Formula	Space group	Case	Functional	Remark	Magnetic moment per atom [μ_B/atom]	experiment
orthorhombic CaRhO3	Cmcm	-	hybrid DFT (HSE06)	-	0.20	-
PaCl4	-	(001) film, about 8 Å thick, with I for the outermost Cl	DFT (PBEsol)	-	0.20	-
orthorhombic ZrTaNbMoS8	Pmm2	-	SCAN+rVV10	doubtful: a missing or small moment may come from starting with too little spin, or none	0.00	-
trigonal MnSb2O6	P-31m	-	DFT (r2SCAN)	-	0.56	saturation moment per atom = 0.5444 μB (powder, in a saturating field, 2.4 K, pulsed-field magnetisation up to 25 T)
triclinic CoPt2Cu4	P1	-	DFT (PBEsol)	-	0.29	-
DyNiIn2	Cmcm	-	DFT (r2SCAN)	-	1.24	-
tetragonal PrAlGe	I41md	-	DFT (r2SCAN)	-	0.77	net moment = 0.767 μB/atom (along c, at a low temperature, from the magnetisation, on a single crystal)
hexagonal Fe7Co(11-20) slab	P-6m2	film thickness 3.6 Å	DFT-LDA	doubtful: the cells may differ in a second way, such as a distortion that only some of them made, so their differences needn't come from the stated change	2.61	-
monoclinic Ga2V2O7(010) slab	C2/m	film thickness 4.3 Å	DFT-LDA	-	0.17	-
L12 Fe3Pt(311) slab	Pm-3m	film thickness 5.5 Å	DFT (r2SCAN)	-	2.44	-
PtNi2	-	(010)-oriented film, ~11 Å thick, outermost Ni replaced by Fe	hybrid DFT (HSE06)	-	1.13	-
monoclinic MnNi2S6	C2/m	freestanding sheet, layer count 1	DFT (r2SCAN)	-	0.33	-